Calculated properties

With HSE06 hybrid DFT, we obtain for La2AgIn3 (space group Cm) a formation energy of -0.61 eV atom⁻¹.

With MACE-MPA-0 (machine-learned potential), we obtain for Cu2SnGaP4 (space group I-4) (remark: without LO-TO splitting) a maximum zone-center phonon frequency (no LO-TO splitting) of 287 cm-1.

Calculations on WAlO4 (space group Cmmm, orthorhombic) (uniaxial strain ∥ [001]: -1.5%) with r2SCAN+SOC yield a DOS near E_F (about ±0.2 eV) of 0.168 states/eV per atom.

With MACE-MPA-0 (machine-learned potential), we obtain for BaCa2MgO (space group P4/mmm, tetragonal) a K_0 of 32 GPa.

Calculations on VWIrPt (space group Pmmm) (on the lattice of VWIrNi) with HSE06 hybrid DFT yield a DOS near E_F (about ±0.2 eV) of 0.329 states/eV per atom and an average band velocity magnitude at E_F of 8.250 10⁵ m/s.

With r2SCAN meta-GGA, we obtain for K2NaInI4 (space group P2/m, monoclinic) a distance from sodium to the closest atom in its first coordination shell of 3.337 Å and a longest Na–neighbour distance in the first coordination sphere of 3.356 Å.

Calculations on Mo3Ni2 (space group C2/m, monoclinic) with r2SCAN meta-GGA yield an average volume per atom of 13.5 A^3/atom.

Calculations on SrAg4P2 (space group R-3m, rhombohedral) with r2SCAN meta-GGA yield an average volume per atom of 19.9 A^3/atom.

Calculations on diindium pentatelluride (space group C2/m, monoclinic) with r2SCAN+D3(BJ) yield an average volume per atom of 34.8 A^3/atom. In the lab, In2Te5 (C2/c) shows a volume of 35.19 Å³/atom (diffraction).

Calculations on SiGeS2Se2 (space group Imma, orthorhombic) with SevenNet-l3i5+D3(BJ) (machine-learned potential) (remark: doubtful: it relaxed to a cell whose proportions differ from the given one's by over 8%) yield a formation energy of -0.44 eV atom⁻¹.

With r2SCAN+D3(BJ), we obtain for Ba2MgBi2 (space group Cmc21, orthorhombic) a formation energy of -1.02 eV atom⁻¹.

With BEEF-vdW, we obtain for Ti2VB2 (space group P4/mbm, tetragonal) a DOS near E_F (about ±0.2 eV) of 0.966 states/eV per atom.